First-principles data

* V2AlC MAX phase (P63/mmc): HSE06 computed electronic band gap 0.00 eV [measured: band gap = 0 eV (MAX phase, a metal, no gap)]
* Cu$_{2}$GeTeSe$_{2}$ (1 0 1) (Imm2): r2SCAN ΔE$_{ads}$ of undissociated CO$_{2}$ at the r²SCAN level -0.12 eV
* La$_{3}$InO$_{6}$ (Cmc2$_{1}$), chlorine interstitial ($\mathrm{Cl_{i}}$): r²SCAN, against HSE06's band edges donor level below the CBM 2.79 eV, deepest defect level measured from the nearest band edge 1.53 eV, acceptor level above the VBM 1.53 eV
* L12 TmPt$_{3}$: r2SCAN formation enthalpy -1.16 eV atom⁻¹ [measured: formation enthalpy = -364 kJ/mol (give or take 0.022, by direct synthesis calorimetry)]
* GaOsO$_{4}$ (I4$_{1}$md): r2SCAN K$_{0}$ 242 GPa
* Na4CuTeO6 (C2/c), neutral O vacancy, O-rich: r2SCAN E$_{form}$ 3.17 eV
* Fe$_{6}$BP (C2): r2SCAN ρ 7.33 g/cm3, formation energy with respect to competing phases 21 meV/atom, E$_{coh}$ per atom 4.90 eV atom⁻¹, density of states at the Fermi energy 0.53 per eV per atom
* Hf$_{36}$RhSn$_{18}$P$_{17}$ (P-3m1): r2SCAN average volume per atom 20.6 Å³ per atom
* Lu$_{8}$CoGe$_{3}$O$_{20}$ (P1): r2SCAN average volume per atom 13.4 Å³ per atom
* Pt16O31 (Cm), no spin: r2SCAN formation enthalpy -0.58 eV atom⁻¹
* PuAg$_{2}$ (Immm): r2SCAN ρ 11.81 g/cm3, formation energy with respect to competing phases 59 meV/atom, E$_{coh}$ per atom 3.10 eV atom⁻¹, density of states at the Fermi energy 0.76 per eV per atom
* Ca2Ti3O8 (C2/m), (100) surface, against: water: band alignment (HSE06, as a correction to r²SCAN+rVV10) CBM energy above the H⁺/H₂ level at pH 7 (HSE06) 3.98 eV, OER driving force of photogenerated holes at pH 7 from HSE06 -0.79 eV, limiting margin by which the HSE06 band edges straddle the water redox potentials at pH 7 -0.79 eV
* Sb$_{2}$SiS$_{4}$ (10-17) (R-3m): r²SCAN+rVV10 (remark: perhaps lowered by a distortion) surface energy per unit area 0.18 J m-2
* Ba$_{7}$Cu$_{24}$MgO$_{32}$ (Fmm2): HSE06 (remark: the magnetic order is undecided) max. atomic moment 0.70 μB, saturation magnetic polarisation J$_{s}$ 0.00 T, energy gain of the FM state over the most stable alternative spin configuration -97 meV per magnetic atom
* Ca$_{2}$ZnAsN (1 0 0) (P4/mmm): r2SCAN surface energy per unit area 0.85 J m-2
* CdAl$_{4}$Sb$_{4}$S (R3m): HSE06 with spin-orbit coupling where it matters, at 300 K HSE06 density-of-states hole mass m$_{dh}$ 0.43 m_e